- MoWN<sub>2</sub> [Pmm2, orthorhombic]: DFT-PBEsol atomic volume 10.0 Å³ per atom
- Al<sub>2</sub>LuLaO<sub>6</sub> [P4/mmm, tetragonal]: DFT-PBEsol atomic volume 10.3 Å³ per atom
- Ti<sub>3</sub>Sr<sub>2</sub>BaO<sub>9</sub> [Cmmm, orthorhombic], -1% biaxial strain in the (001) plane: MACE-MPA-0 (machine-learned potential) atomic volume 12.4 Å³ per atom
- Pb<sub>2</sub>SbNbO<sub>6</sub> [Pmm2, orthorhombic]: DFT (r2SCAN) atomic volume 16.6 Å³ per atom
- NiPtCo [P3m1, trigonal]: MACE-MPA-0 (machine-learned potential) atomic volume 13.0 Å³ per atom
- CdSiNSb [P3m1], at 1.5 GPa: PBE+D3(BJ) atomic volume 20.4 Å³ per atom
- PbCdO<sub>2</sub> [P4mm, tetragonal], at 3 GPa: rev-vdW-DF2 atomic volume 16.3 Å³ per atom
- AlGaP<sub>2</sub> [Cm, monoclinic], -1.5% uniaxial strain along [010]: SevenNet-0 (machine-learned potential) atomic volume 20.8 Å³ per atom
- PbAgAu<sub>2</sub> [P-6m2, hexagonal], at 0.5 GPa: PET-OMAD-S (machine-learned potential) atomic volume 22.3 Å³ per atom
- PbAlTe [R-3m, rhombohedral]: rev-vdW-DF2 atomic volume 32.3 Å³ per atom
- zinc-blende GaAs [F-43m], at 3 GPa: GFN1-xTB (tight binding) atomic volume 22.9 Å³ per atom; vs measured: GaAs (F-43m) at ambient pressure: volume = 22.59 Å³/atom (diffraction)
- HgCd<sub>2</sub>Se<sub>3</sub> [I-4m2, tetragonal]: PET-OMAD-S (machine-learned potential) atomic volume 28.4 Å³ per atom
- indium monoselenide (InSe) [R3m, rhombohedral], -0.75% biaxial strain in the (0001) plane: PBE+D3(BJ) atomic volume 28.8 Å³ per atom
- MgNi2-type Co<sub>2</sub>Ti, -2% uniaxial strain along [0001]: SevenNet-l3i5 (machine-learned potential) atomic volume 12.2 Å³ per atom; vs measured: unstrained Co2Ti (Fd-3m): volume = 12.55 Å³/atom (diffraction)
- L10 MnPt: SevenNet-l3i5 (machine-learned potential) (remark: doubtful: it relaxed to a cell whose proportions differ from the given one's by over 8%) atomic volume 15.2 Å³ per atom; vs measured: volume = 13.79 Å³/atom (diffraction)
- Al<sub>5</sub>GaPSb<sub>4</sub>As [Pm, monoclinic], -0.75% biaxial strain in the (100) plane: DFT-PBE atomic volume 27.0 Å³ per atom
- Ge<sub>2</sub>CO<sub>2</sub> [I-4m2, tetragonal], -2.4% biaxial strain in the (001) plane: DFT (LDA) atomic volume 11.2 Å³ per atom
- NbVCN [P3m1, trigonal], +3% biaxial strain in the (11-20) plane: DFT-PBE atomic volume 10.3 Å³ per atom
- PbSiCSn [R3m], at 1.5 GPa: rev-vdW-DF2 atomic volume 20.4 Å³ per atom
- alpha-CsSnI3 [Pm-3m]: DFT-PBEsol atomic volume 46.7 Å³ per atom; vs measured: CsSnI3 (Pnma): volume = 43.59 Å³/atom (300 K, diffraction)
- Sn<sub>3</sub>SeTe<sub>2</sub> [P-3m1, trigonal]: DFT-PBEsol atomic volume 29.4 Å³ per atom
- WZ aluminum arsenide: r²SCAN+D3(BJ) atomic volume 22.6 Å³ per atom; vs measured: AlAs (F-43m): volume = 22.67 Å³/atom (diffraction)
- calcium phosphide (Ca<sub>3</sub>P<sub>2</sub>) [P-3m1, trigonal], +2% uniaxial strain along [11-20]: DFT (LDA) atomic volume 24.2 Å³ per atom
- NbTaTiC<sub>3</sub> [P-3m1, trigonal], P-3m1 order with 0% unlike pairs: DFT-PBEsol atomic volume 10.6 Å³ per atom